Computed values

- Ba(IO3)2·H2O (P-1, #2): r²SCAN bulk modulus K 34 GPa; vs expt.: BaH2I2O7 (C2/c): bulk modulus = 37.2 GPa (single crystal, 295 K, high-pressure single-crystal X-ray diffraction to 15 GPa)